Simulation summary

formula & space group & system & method & result & observed \\
\hline
ordered Ge$_{0.75}$Si$_{0.25}$O$_2$ & R$\bar{3}$ & -0.8% uniaxial strain along [1-100] & PBEsol & hole effective mass m$_h$* harmonically averaged over directions 0.887 m_0; E(ε) − E(0) 0.715 meV per atom; longitudinal stress in uniaxial tension (+) or compression (−) -3.643 GPa & - \\
Sc5 Sn3 & P6$_3$/mcm & - & PET-OMat-S (machine-learned potential) & V/N 23.6 Å³ per atom & volume = 22.85 Å³/atom (diffraction) \\
As2 Ga3 P1 & Cm & +2.4% uniaxial strain along [001] & GLLB-SC & hole effective mass m$_h$* harmonically averaged over directions 0.153 m_0 & - \\
Cu2Al3 & P-3m1 & +1.6% biaxial strain in the (0001) plane & LDA & D(E) averaged from about 0.2 eV below to about 0.2 eV above E$_F$ 0.272 states/eV per atom; E(ε) − E(0) 6.214 meV per atom; mean biaxial stress (tension positive) 4.026 GPa & - \\
Mn4 Ni5 Pt1 & P4/mmm & - & PET-OMat-S (machine-learned potential) & ΔE$_f$ -0.07 eV/atom & - \\
Cd1 Mg1 O4 Zn2 & P4mm & - & LDA & calculated electronic band gap 0.00 eV & - \\
Ge2 Ru1 & Cmce & -2% biaxial strain in the (001) plane & PET-MAD-S 1.6 (machine-learned potential) & V/N 15.7 Å³ per atom & - \\
ordered In$_{1.5}$Al$_{0.5}$O$_3$ & R3 & -1.2% biaxial strain in the (0001) plane & HSE06@PBE & calculated electronic band gap 3.46 eV & - \\